According to r²SCAN-L, C$_{2}$Ca (I4/mmm, tetragonal) has a mean atomic volume of 15.6 Å³/atom. In experiments on C2Ca (P-1), the volume is 16.32 Å³/atom (diffraction).